DFT results

Crystal & Symmetry & Theory & Bulk modulus B [GPa] & experimental value \\
\hline
Ba4AgHgGeSb & P4/mmm & r2SCAN & 31 & - \\
hexagonal Bi2Ge2Te5 & P-3m1, #164 & r2SCAN+rVV10 & 35 & - \\
Mn2FeAl3 & P4/mmm, #123 & r2SCAN & 120 & - \\
BaGeN2 & Cmce, #64 & PBEsol & 95 & - \\
Ge2P2Se6 & P21/c & r2SCAN+D4 & 18 & - \\
Ni2TiRe2TeO14 & P-31c, #163 & r2SCAN+U+rVV10 & 62 & - \\
LaCoN2 & P4/nmm, #129 & r2SCAN & 155 & - \\
CoPt & P63/mmc & r2SCAN & 230 & - \\
BeRh2O4 & Fd-3m & r2SCAN & 220 & - \\
In7Ga5O18 & Cm, #8 & r2SCAN & 148 & - \\
As2Te3 & P2_1/c, #14 & r2SCAN+D4 & 18 & As2Te3 (C2/m): bulk modulus 24 GPa (powder, high-pressure X-ray diffraction) \\
α-NbPd3 & - & r2SCAN & 217 & - \\